We ran PET-OMat-S (machine-learned potential) on NbVO$_5$ [Cm] and found that its V/N is 14 Å³/atom. Experimentally, MnTe (P63/mmc) has a volume of 24.89 Å³/atom (diffraction). When MnTe [Fm-3m] is calculated with r²SCAN (remark: not the ground state), the V/N is 25 Å³/atom. When unstrained SiO2 (P3221) is measured, the volume is 12.57 Å³/atom (diffraction). When α-quartz silicon(IV) oxide [P3$_2$21] (+3% [1$\bar{1}$00] uniaxial strain) is calculated with non-SCC DFTB (tight binding), the V/N is 13 Å³/atom. When SiGe$_7$ [Pmm2] is calculated with GGA-PBEsol, the V/N is 23 Å³/atom. Experiment gives Nb5Si3 (I4/mcm) a volume of 16.03 Å³/atom (diffraction). We ran GGA-PBE on Nb5Si3 [I4/mcm] and found that its V/N is 16 Å³/atom. We ran GGA-PBEsol on YLu2ScO6 [R3] (+1% biaxial strain in the (11-20) plane) and found that its V/N is 14 Å³/atom. We ran GGA-PBE on NbMo$_3$ [Cmmm] and found that its V/N is 16 Å³/atom. When Bi$_4$AsO$_4$Br [C2/m] is calculated with GGA-PBEsol, the V/N is 20 Å³/atom. When unstrained SnSe2 (P-3m1) is measured, the volume is 25.64 Å³/atom (diffraction). When 1T-stannic selenide (-1.5% [1$\bar{1}$00] uniaxial strain) is calculated with PBE+D3(BJ), the V/N is 25 Å³/atom. We ran SevenNet-0 (machine-learned potential) on LuGa3O6 [Cm] (-1.2% biaxial strain in the (010) plane) and found that its V/N is 12 Å³/atom. We ran GGA-PBEsol on Ni$_4$SiGe$_3$ [Pm] and found that its V/N is 13 Å³/atom. Experiment gives CaCd2P2 (P-3m1) a volume of 22.28 Å³/atom (diffraction). We ran r²SCAN on CaCd2P2 [P-3m1] and found that its V/N is 22 Å³/atom. We ran GGA-PBEsol on HfSi$_3$C$_2$Ge$_2$ [P3m1] and found that its V/N is 15 Å³/atom. We ran MACE-MPA-0 (machine-learned potential) on InAl$_2$Sb$_3$ [Cm] and found that its V/N is 32 Å³/atom. We ran rigid-ion Morse (force field) on TiGeSi2O8 [Immm] and found that its V/N is 9 Å³/atom. When spinel cadmium gallium oxide (+1% biaxial strain parallel to (001)) is calculated with GFN1-xTB (tight binding), the V/N is 12 Å³/atom. When Pb2MgS2Se [P-3m1] is calculated with PET-OMat-S (machine-learned potential), the V/N is 25 Å³/atom. When unstrained BiB3O6 (C2) is measured, the volume is 11.13 Å³/atom (diffraction). We ran PET-OMAD-S (machine-learned potential) on alpha-BIBO [C2] (-2.4% [001] uniaxial strain) and found that its V/N is 11 Å³/atom. We ran SCAN on Hf5NbN6 [P-3m1] (+1% biaxial strain in the (0001) plane) and found that its V/N is 11 Å³/atom. We ran DFT-LDA on Sn$_5$S$_4$Se [Immm] and found that its V/N is 24 Å³/atom. Experimentally, unstrained BiSBr (Pnma) has a volume of 26.00 Å³/atom (diffraction). We ran r2SCAN+D4 on demicheleite-(Br) (BiSBr) [Pnma] (-2% biaxial strain in the (010) plane) and found that its V/N is 27 Å³/atom. Experiment gives unstrained SrTiO3 (Pm-3m) a volume of 11.85 Å³/atom (diffraction). When tausonite (strontium titanium trioxide) (-0.8% [110] uniaxial strain) is calculated with DFT-LDA, the V/N is 11 Å³/atom. When unstrained Co (Fm-3m) is measured, the volume is 11.13 Å³/atom (291 K, diffraction). We ran MEAM (force field) on Co (cobalt metal) [Fm$\bar{3}$m] (+1% biaxial strain parallel to (110)) and found that its V/N is 11 Å³/atom. When GeSi$_2$O$_6$ [C2] is calculated with GGA-PBEsol, the V/N is 13 Å³/atom. We ran GGA-PBEsol on Hg$_3$Zn$_3$S$_5$Se [P3m1] (-2% biaxial strain parallel to (0001)) and found that its V/N is 22 Å³/atom. We ran DFT-LDA on K$_2$CdF$_2$Cl$_2$ [P4/mmm] and found that its V/N is 22 Å³/atom. We ran r²SCAN on Pb$_3$HfNb$_2$O$_9$ [Cmmm] (-1.2% biaxial strain parallel to (001)) and found that its V/N is 13 Å³/atom. When CGeSi$_4$ [Imm2] (-1.5% [100] uniaxial strain) is calculated with GGA-PBEsol, the V/N is 17 Å³/atom. When 4H-germanium carbide (+2% biaxial strain parallel to (0001)) is calculated with DFT-LDA, the V/N is 12 Å³/atom. We ran MACE-MPA-0 (machine-learned potential) on PtNiGeSi [Pmn2$_1$] (+1.5% biaxial strain parallel to (100)) and found that its V/N is 15 Å³/atom. We ran DFT-LDA on Sr$_3$Ga [Fm$\bar{3}$m] and found that its V/N is 34 Å³/atom. We ran GGA-PBEsol on AgCuAl3 [P3m1] and found that its V/N is 16 Å³/atom.